Calculated properties

Formula & Space group & System & Theory & Remark & Result & experimental value \\
\hline
SnSi5Ge6 & Pmm2 & - & GLLB-SC & - & hole mass (harmonic mean over directions) 0.167 m_e & - \\
Li7Ag2N3 & R-3m & +3.6% shear strain between [1-100] and [0001] & PET-OMat-S (machine-learned potential) & - & energy relative to the unstrained cell 1.056 meV/atom; shear stress 0.807 GPa & - \\
SbTaCl8 & Cmmm & P = 0.5 GPa & PBE+D3(BJ) & - & lattice constant a 7.227 Å; lattice constant b 9.737 Å; lattice constant c 7.459 Å; density 3.710 g/cm³; mean distance to the nearest neighbour 2.387 Å; shortest distance from Ta to its first shell of neighbours 2.305 Å & - \\
dhcp aluminum & - & initial symmetry P63/mmc & MACE-MPA-0 (machine-learned potential) & - & volume 16.5 Å³ per atom & Al (Fm-3m): volume 16.41 Å³/atom (diffraction) \\
MgZn4Se3Te2 & R3m & in the MgCd4Se3Te2 lattice & SCAN & - & hole mass (harmonic mean over directions) 0.283 m_e & - \\
ZrSSe & P3m1 & - & rVV10 & without LO-TO splitting & top optical phonon 296 cm⁻¹ & - \\
Ag3In4Sn & Pm & +1% [001] uniaxial strain & PBEsol & - & longest distance from In to its first shell of neighbours 3.779 Å; mean transverse strain -0.295 % & - \\
NiAs-type molybdenum mononitride & P6_3/mmc & +0.75% [0001] uniaxial strain & PBEsol & - & density of states within about 0.2 eV of the Fermi level 0.479 states/eV per atom; mean Fermi velocity 6.974 10⁵ m/s; uniaxial stress, positive in tension 5.102 GPa & - \\